Within AM05, bcc Ti is found to have an electronic DOS in a window of about ±0.2 eV centered on the Fermi energy of 2.162 states/eV per atom, a mean carrier speed at the Fermi energy of 3.080 10⁵ m/s, a ħω_p (directional average) of 6.161 eV, a direction-averaged ρλ of 4.575 10⁻¹⁶ Ω m² and an energy relative to hcp of 99.79 meV atom⁻¹. Experimentally, Ti (P63/mmc) has a plasma energy of 2.52 eV (Drude fit by eye to infrared optical constants).